Simulation summary

According to r2SCAN, BeTe (space group F-43m, cubic) (+1.12% shear strain between [110] and [001]) has a lowest Γ-point phonon frequency excluding acoustic modes (imaginary reported as negative) of 452.2 cm⁻¹, an average κ_L at 300 K of 77.85 W/mK and an average lattice thermal conductivity of the isotopically pure crystal at 300 K of 155.2 W/mK. According to GFN1-xTB (tight binding), In4P2AsSb (space group P-42m) (remark: without LO-TO splitting) has a maximum zone-center phonon frequency (no LO-TO splitting) of 322 cm⁻¹. At the GW (G0W0@HSE06) level, NbGaO4 (space group I-4, tetragonal) (+2% uniaxial strain along [110], other dimensions held) shows a calculated band gap of 7.52 eV. As measured, P (P-1) at ambient pressure has a volume of 26.47 Å³/atom (158 K, diffraction). According to rVV10, white P (space group P-1, triclinic) (at 1.5 GPa) has a volume per atom of 23.6 Å3/atom. According to HSEsol+SOC, ordered Ta0.5Nb0.5Mo (space group Fm-3m, cubic) has a calculated band gap of 0.00 eV. At the r2SCAN level, CdPb4STe4 (space group R-3m, rhombohedral) (+1% uniaxial strain along [1-100]) shows a volume per atom of 31.8 Å3/atom. At the r²SCAN+D4 level, In4NAs3 (space group Cm, monoclinic) shows a heat of formation of -0.20 eV atom⁻¹. At the HSE06 level, Ta3Sn (space group Pm-3n) (-1.5% uniaxial strain along [111]) (remark: doubtful: the k-mesh, or the interpolation on it, may be too coarse) shows a N(E) within ~0.2 eV of E_F of 0.828 states/eV per atom. According to optB88-vdW, GaPt2Zr (space group P63/mmc, hexagonal) has a N(E) within ~0.2 eV of E_F of 0.522 states/eV per atom. At the HSE06 level, GaInCu2Te4 (space group I-4, tetragonal) (+2.25% biaxial strain in the (110) plane) shows a volume per atom of 30.0 Å3/atom. At the r²SCAN+D3(BJ) level, SnSi3S4Te4 (space group P1, triclinic) shows a mass per unit volume of 3.832 g/cc, an average nearest-neighbor distance of 2.286 Å, a length of lattice vector a of 6.807 Å, a b-axis lattice constant of 7.562 Å, a lattice constant c of 7.873 Å and an average distance d_avg from Si to the 2 nearest atoms of 2.144 Å. At the r2SCAN level, BeCN2 (space group I-4m2, tetragonal) (+3% biaxial strain in the (001) plane) shows an out-of-plane strain ε_⊥ for the (001) orientation of -1.079 %. At the PBEsol level, IrGe (space group P4/nmm) shows a lowest Γ-point phonon frequency excluding acoustic modes (imaginary reported as negative) of 64.78 cm⁻¹. At the GFN1-xTB (tight binding) level, ordered Al0.5In0.5P (space group Cm, monoclinic) shows a volume per atom of 23.8 Å3/atom. At the LDA level, Ga2In2P3Sb (space group Cmm2, orthorhombic) (remark: doubtful: it includes the strain energy of another functional's geometry) shows a heat of formation of -0.19 eV atom⁻¹. According to B1WC, Cs2LiBiCl6 (space group Fm-3m) has a volume per atom of 28.8 Å3/atom. According to PBEsol, HgPb3Se2Te2 (space group R3m, rhombohedral) has a heat of formation of -0.34 eV atom⁻¹. At the r2SCAN level, SnCdPb3S5 (space group R3m, rhombohedral) (+0.5% uniaxial strain along [0001]) shows a lowest Γ-point phonon frequency excluding acoustic modes (imaginary reported as negative) of 26.05 cm⁻¹. According to r2SCAN, Cs2RbInF6 (space group R-3) (remark: doubtful: the cell is unstable against strain in DFT) has an elastic stiffness coefficient c11 of 33.23 GPa, an elastic stiffness coefficient c12 of 45.52 GPa, an elastic stiffness coefficient c13 of 27.17 GPa, an elastic stiffness coefficient c33 of 43.80 GPa and an elastic stiffness coefficient c44 of 0.70 GPa. According to HSE03, TlNa2KBrCl3 (space group Pm, monoclinic) has a v_L (polycrystal) of 3.090 km s⁻¹, a transverse acoustic velocity v_T in polycrystalline form of 1.694 km s⁻¹ and a Debye temperature derived from elastic moduli of 183.4 K. According to PBEsol, Ca3Ba2Ge (space group R-3m, rhombohedral) has a lowest Γ-point phonon frequency excluding acoustic modes (imaginary reported as negative) of 30.72 cm⁻¹. At the r2SCAN level, Ni3Zn2Si (space group R-3m, rhombohedral) shows a heat of formation of -0.29 eV atom⁻¹. According to mBEEF, Al2In2As3N (space group Amm2, orthorhombic) (remark: doubtful: it includes the strain energy of another functional's geometry) has a heat of formation of -0.36 eV atom⁻¹. At the PBEsol level, ZnCu2AsS4 (space group I-42m, tetragonal) shows a N(E) within ~0.2 eV of E_F of 0.388 states/eV per atom, a G_VRH of 18.34 GPa, a Young's modulus (Voigt–Reuss–Hill average) of 51.12 GPa, an elastic stiffness coefficient c11 of 104.0 GPa, an elastic stiffness coefficient c12 of 68.42 GPa and an elastic stiffness coefficient c13 of 69.52 GPa.